1. BiRuTi2O6 (space group R3): SevenNet-l3i5 (machine-learned potential) average volume per atom 11.7 Å3/atom
2. Sn3Si2GeS12 (space group P2), at 2.5 GPa: r2SCAN average volume per atom 23.0 Å3/atom
3. LaScO3 (space group P3m1): SevenNet-0 (machine-learned potential) average volume per atom 14.3 Å3/atom; vs experiment: LaScO3 (Pnma): volume = 13.31 Å³/atom (diffraction)
4. YScHf$_{2}$O$_{7}$ (space group C2): MACE-MPA-0+D3(BJ) (machine-learned potential) average volume per atom 15.2 Å3/atom
5. InLiSe (space group P4/mmm): PET-OMAD-S (machine-learned potential) average volume per atom 24.4 Å3/atom
6. Al$_{4}$P$_{3}$As (space group Pm), -0.75% biaxial strain in the (100) plane: PET-OMAD-S+D3(BJ) (machine-learned potential) average volume per atom 20.3 Å3/atom
7. BAlNP (space group R3m), +1% biaxial strain in the (0001) plane: PBEsol average volume per atom 11.6 Å3/atom
8. CoNi3B2 (space group Fmm2): SevenNet-l3i5 (machine-learned potential) average volume per atom 8.7 Å3/atom